DFT results

r²SCAN predicts that Sc(La) in BaLaAl₂O₆ [Fm-3m, #225] (substitution level 1/4) has a length of lattice vector a of 7.689 Å and a change in average atomic volume of -0.211 %.
When Ca2ScSbO6 (P21/c) is measured, a = 5.509, b = 5.623 Å (powder, 295 K, X-ray Rietveld refinement in P21/n, on the paper's own axes). HSE06 predicts that Ca₂ScSbO₆ [P2₁/c, #14] has a length of lattice vector a of 5.488 Å, a b lattice parameter of 5.635 Å, a lattice constant c of 9.575 Å, a calculated density of 4.692 g/cm3, an average nearest-neighbor distance ⟨dNN⟩ of 2.063 Å and a β angle of the conventional unit cell of 125.0 degrees.
r²SCAN predicts that Ag2CdSiS3Se [Cm] has a length of lattice vector a of 8.005 Å, a b lattice parameter of 7.876 Å and a lattice constant c of 7.054 Å.
r²SCAN predicts that Te(As) in ordered In₀.₅Ga₀.₅As₀.₂₅Sb₀.₇₅ [P3m1, #156] (substitution level 1/4) has a length of lattice vector a of 4.454 Å, a lattice constant c of 14.52 Å and a change in average atomic volume of 2.233 %.
r²SCAN predicts that Cl substituting for O in LaCuO3 [R-3c] (1 in 24) has a length of lattice vector a of 5.548 Å, a lattice constant c of 13.31 Å, a mean distance between the dopant and its 2 nearest neighbours of 2.168 Å and a change in average atomic volume of 3.561 %.
r²SCAN gives a vanadium atom occupying a niobium lattice site in NbFeNi₂ [I4/mmm, #139] (substitution level 1/9) (remark: doubtful) a length of lattice vector a of 3.638 Å, a lattice constant c of 7.451 Å, a mean distance between the dopant and its 12 nearest neighbours of 2.551 Å and a change in average atomic volume of -0.905 %.
r²SCAN predicts that Zn(Ti) in A15 Ti₃Ir [Pm-3n, #223] (8.33% Zn doping) has a length of lattice vector a of 4.978 Å, a mean distance between the dopant and its 14 nearest neighbours of 2.879 Å and a change in average atomic volume of -1.109 %.
r²SCAN gives Mg(In) (site 1 of 2) in Sc₁₂TiIn₃ [P4/mmm, #123] (substitution level 1/6) a length of lattice vector a of 4.505 Å, a lattice constant c of 18.26 Å, a mean distance between the dopant and its 12 nearest neighbours of 3.207 Å and a change in average atomic volume of 0.465 %.